compound	symmetry	case	functional	remark	result	experiment
PbMgCa2Ge2	P-4m2, #115	-	MACE-MPA-0 (machine-learned potential)	without LO-TO splitting	ω_max(Γ) 228 1/cm	-
NaV2O5	Pmmn	-	PBEsol	-	lattice parameter a 3.578 Å; length of lattice vector b 11.26 Å; lattice parameter c 4.871 Å; ρ_calc 3.467 g/cc; average nearest-neighbour interatomic distance 1.814 Å	a = 11.316, b = 3.611, c = 4.797 Å (alpha' high-temperature orthorhombic, 300 K, X-ray diffraction, on the paper's own axes); NaV2O5 (α', Pmn21): density 3.42 g/cm³ (directly measured density)
NiN6H12O4	C2/m, #12	-	r2SCAN+rVV10	-	formation energy per atom -0.5 eV atom⁻¹	-
Cr2Ti3N5	C2/m, #12	+1.6% equibiaxial strain in (010)	MACE-MPA-0 (machine-learned potential)	-	volume per atom 9 Å³ per atom	-
GaIn3Sb4	P-43m, #215	-	LDA	-	volume per atom 32 Å³ per atom	-
FeMoCa2Si2	P-4m2, #115	-	PBEsol	-	formation energy per atom -0.3 eV atom⁻¹	-
WHfO5	Pmn21, #31	-1.5% [100] uniaxial strain, lateral dimensions fixed	PBEsol	-	me* 0.69 m_e	-
BaSrTi2O6 (BST50)	Amm2, #38	at a pressure of 4 GPa	PBEsol	-	me* 0.58 m_e	-